First-principles data

PtNi3O6 in R3, neutral Pt-on-Ni antisite (site 1 of 3), 40-atom cell | r2SCAN | mean outward shift of the defect site's first shell of neighbours 0.092 Å | largest shift of a host atom 0.112 Å
Sc4Pt2CuZn(11-20) in R-3m, #166, 4.6 Å thin film | MACE-MPA-0 (machine-learned potential) | surface energy 1.05 J/m²
MgTiNi2Sb2 in I-42d | r²SCAN+rVV10 | calculated widest gap near the Fermi level 0.435 eV | calculated gap between filled and empty levels 0.435 eV; vs expt.: MgTiNi2Sb2 (alloy, F-43m): band gap = 0.22 eV (thermal activation of electrical conductivity)
ordered GaAs0.5Sb0.5(100) in Pmn21, #31, 10.4 Å thin film | HSE06 | mean distance to the nearest neighbour 2.500 Å | distance between the film's outermost nuclei 9.137 Å | shortest distance between two atoms 2.425 Å
SrLaTeSe(11-20) in R3m, #160, 6.6 Å thin film | PET-OMat-S (machine-learned potential) | surface energy 0.66 J/m²
ordered In0.75Ga0.25Sb in Cm, #8, selenium substituting for antimony (site 6 of 8), 1 in every 24 substituted | vdW-DF2 (remark: doubtful: it includes the strain energy of another functional's geometry) | substitution energy -0.71 eV
TaNb3P4 in Cm, W substituting for Ta (site 2 of 2), 1 in 4 | HSE12s | density of states within about 0.4 eV of the Fermi level 0.224 states/eV per atom
γ′-TaCo3, gold substituting for tantalum, 1 in every 8 substituted | PBEsol | substitution energy 3.25 eV
La2AsTe in P4/mmm, #123, neutral tellurium antisite on the arsenic site, 32-atom supercell | r2SCAN | mean outward shift of the defect site's first shell of neighbours 0.151 Å | largest shift of a host atom 0.164 Å
BaPtPd2 in C2/m, #12, neutral nitrogen at an interstitial site, 36 atoms per supercell, pure elements as reference | HSE06 (remark: doubtful: it includes the strain energy of another functional's geometry) | formation energy 1.48 eV
Co4Pd2Ni in R3m, (11-20) surface, 6.4 Å film | r2SCAN | magnetic moment 1.32 μB per atom
SrScCuTe3 in Cmcm, (110) surface, 12.1 Å film | PBEsol | electron affinity 3.84 eV
Zr2Rh2In in P4/mbm, neutral Rh-on-In antisite, 30-atom cell | r2SCAN | mean outward shift of the defect site's first shell of neighbours -0.089 Å | largest shift of a host atom 0.228 Å
Sr3Mg2Au3Sn in Amm2, (010) surface, 20.2 Å film | N12 | density of states within about 0.2 eV of the Fermi level 0.605 states/eV per atom
ordered GeS0.5Se0.5 in Pmc21, #26, sheet, 1 monolayer | rev-vdW-DF2 | hole mass (harmonic mean over directions) 0.296 m_e
Nb3B2 in P4/mbm, #127, scandium substituting for niobium (6-fold site), 1 in every 18 substituted | optB88-vdW | density of states within about 0.4 eV of the Fermi level 0.382 states/eV per atom
Ruddlesden-Popper Ba2ZrO4, cesium substituting for barium, 1 in every 10 substituted | HSE12 | calculated widest gap near the Fermi level 4.255 eV | calculated gap between filled and empty levels 0.687 eV | largest spin moment on one atom 0.579 μB
Y8Bi2TeS5 in Immm | WC | density of states within about 0.4 eV of the Fermi level 0.418 states/eV per atom
Pt4Cu3Sn in I4/mmm | BLYP | density of states within about 0.4 eV of the Fermi level 0.352 states/eV per atom
tungsten dioxide(110) in Fm-3m, #225, 6.9 Å thin film | OFR2 | density of states within about 0.2 eV of the Fermi level 0.668 states/eV per atom
zinc tin antimonide in I-42d, #122, chromium substituting for tin, 1 in every 8 substituted | r²SCAN+rVV10 (remark: doubtful: the moment doesn't fit the electron count, so bands are partly filled on this k-mesh) | net spin moment of the cell 2.796 μB | largest spin moment on one atom 3.555 μB
Ti6PdBi in Pm-3, #200, antimony substituting for bismuth, 1 in every 4 substituted | r2SCAN | lattice constant a 5.152 Å | mean distance from the doped site to its 12 nearest neighbours 2.876 Å | change in volume per atom -0.592 %
BaGdAuSe3 in Cmcm | r2SCAN | largest spin moment on one atom 7.014 μB
Hg2Zn4S3Se3 in P1, #1, cadmium substituting for zinc (site 2 of 4), 1 in every 8 substituted | N12 (remark: doubtful: it includes the strain energy of another functional's geometry) | substitution energy 0.27 eV